DFT results

| crystal | space group | system | theory | remark | ionization energy [eV] | experiment |
|---|---|---|---|---|---|---|
| rock-salt SnSe | Fm-3m | (001) surface, 17.8 Å film | PBE | - | 4.30 | SnSe (orthorhombic (GeS-type, Pnma)): ionisation energy 4.92 eV ((100) face, XPS secondary cut-off) |
| indium arsenide InAs | - | (110)-oriented film, about 11 Å thick | PBE0@PBE | - | 5.55 | - |
| wurtzite CdSe(10-10) surface | - | 11.2 Å film | PBE | - | 5.65 | CdSe (wurtzite, P63mc): ionisation energy 6.62 eV (photothreshold) |
| Bi3SbS2TeSe3 | Cm | 2D sheet, 1 layer | rev-vdW-DF2 | doubtful | 6.16 | - |
| LiBC(11-20) surface | P63/mmc | 4.1 Å film | PBE | - | 3.78 | - |
| ZrPt2Se2S4 | - | 2D sheet | PBE | - | 5.90 | - |
| wurtzite HgTe(11-20) surface | - | 9.2 Å film | PBEsol | - | 5.06 | HgTe (F-43m): ionisation energy 5.5 eV (photoelectric threshold) |
| diamond cubic Si | Fd-3m | (111) surface, 9.5 Å film, hydrogen-capped | LDA | - | 4.91 | - |
| B1 MgSe(001) surface | - | 16.3 Å film | PBEsol | - | 5.29 | - |
| indium aluminum oxide InAlO3 | R3c | (11-20) facet, 7.7 Å film | LDA | - | 6.86 | - |
| HfZrO4 | Pmmn | (100) surface, 7.1 Å film | rev-vdW-DF2 | - | 6.15 | - |
| HfZr3O8 | Immm | (010) surface, 6.9 Å film | PBEsol | - | 7.41 | - |
| tungsten selenide WSe2 | - | neutral vacant selenium site (Va_Se) in a sheet, 36-atom cell | PBE | - | 5.12 | - |
| Ga3Te2Se | C2/m | 2D sheet, 2 layers | HSE06@PBE | - | 5.37 | - |
| WMoS2Se2 | Cm | 2D sheet, 5 layers | PBE+D3(BJ) | - | 4.98 | - |
| Ga2AlSbAs2(100) surface | I-4m2 | 4.1 Å film | optB88-vdW | - | 5.02 | - |